First-principles data

## Ag2Au in I4/mmm, +1% biaxial strain in the (001) plane
HSEsol+SOC results
calculated band gap Eg: 0.00 eV

## Sn3CGe2 in I-4m2, #119
DFT-r2SCAN results
calculated band gap Eg: 0.00 eV

## NaCl-type silver chloride
HSEsol results
calculated band gap Eg: 2.20 eV
measured: band gap 3.25 eV

## Pb4At5I3 in Cm, #8
DD-r2SCANH results
calculated band gap Eg: 2.75 eV

## ordered Sc0.5Al0.5N in Pmmn, #59, [100] axis strained uniaxially by -1.5%
DD-RSH-CAM results
calculated band gap Eg: 2.18 eV

## WMoS3Se in P3m1, +1.2% uniaxial strain along [0001]
HSE06+D3(BJ) results
calculated band gap Eg: 1.14 eV

## ordered Al0.75Ga0.25P0.5As0.5 in Amm2, #38, [100] axis strained uniaxially by +1.6%
DFT-HSE06 results
calculated band gap Eg: 1.96 eV

## PtZn3 in Pmm2, #25
DFT-HSE06 results
calculated band gap Eg: 0.00 eV

## NiSn4 in I4/mmm, #139, (001) biaxial strain, ε = +1.2%
PBEsol+DMFT results
calculated band gap Eg: 0.00 eV

## Al4PAs2Sb in R3m, +1% uniaxial strain along [0001]
PBE0 results
calculated band gap Eg: 1.72 eV

## Ga3BP4 in R3m, #160
vdW-DF-cx results
calculated band gap Eg: 0.66 eV

## Ta2NbMo3 in R-3m, on the lattice of Hf2NbMo3
DFT-PBEsol results
calculated band gap Eg: 0.00 eV

## Pt2CuGa in Pmmm, #47
HISS+SOC results
calculated band gap Eg: 0.00 eV

## Al4As3Sb in Pmm2, at 4.5 GPa
PBEsol+D3(BJ) results
calculated band gap Eg: 0.64 eV

## ordered LiAl0.5Ga0.5S1.5Se0.5 in P1, #1
DFT-HSE06 results
calculated band gap Eg: 4.32 eV

## RbNaO in R-3m
DFT-PBEsol results
remark: doubtful: it relaxed to a cell whose proportions differ from the given one's by over 8%
calculated band gap Eg: 0.55 eV

## Hg2Mg4SeTe5 in P3m1
evGW@r2SCAN results
calculated band gap Eg: 0.87 eV

## Pt5Ag4 in I4/mmm
DFT-HSE06 results
calculated band gap Eg: 0.00 eV

## ordered Cd0.5Zn0.5Te in Pmm2, #25, (001) biaxial strain, ε = -2%
mBEEF results
calculated band gap Eg: 1.29 eV

## 6H-zinc sulphide, at p = 1.5 GPa
r2SCANh results
calculated band gap Eg: 3.52 eV
measured: ZnS (6H, P63mc) at ambient pressure: band gap 3.84 eV

## ordered YAl0.5Ga0.5WO6 in P-3, #147
DD-r2SCANH results
calculated band gap Eg: 5.65 eV

## gamma-germanium nitride in Fd-3m, #227
DFT-HSE06 results
calculated band gap Eg: 3.44 eV

## layered LiRhO2
PBEsol+DMFT results
calculated band gap Eg: 2.38 eV

## beta-beryllium nitride, (0001) biaxial strain, ε = +1.2%
RS-DDH results
calculated band gap Eg: 5.26 eV
measured: Be3N2 (Ia-3): band gap 3.8 eV (film, ellipsometry)

## Sr2ZnGa3 in Pmm2, #25
DFT-HSE06 results
calculated band gap Eg: 0.00 eV

## CuCoZnGa in F-43m
DFT-HSE06 results
calculated band gap Eg: 0.00 eV

## Al2SSe2 in C2/m, #12
r2SCAN+D4 results
calculated band gap Eg: 2.36 eV

## TiMo5Sb2 in P-4m2, #115
SG4 results
calculated band gap Eg: 0.00 eV

## CdI2-type silicon disulfide in P-3m1, #164, [11-20] axis strained uniaxially by +0.75%
HSE06+D3(BJ) results
calculated band gap Eg: 2.16 eV

## rock-salt titanium carbide in Fm-3m, #225, [001] axis strained uniaxially by +0.75%
DFT-HSE06 results
calculated band gap Eg: 0.00 eV

## Hf3Ru in Immm, #71
DFT-HSE06 results
calculated band gap Eg: 0.00 eV

## CdTlCl in P4/nmm, #129
DFT-HSE06 results
calculated band gap Eg: 0.00 eV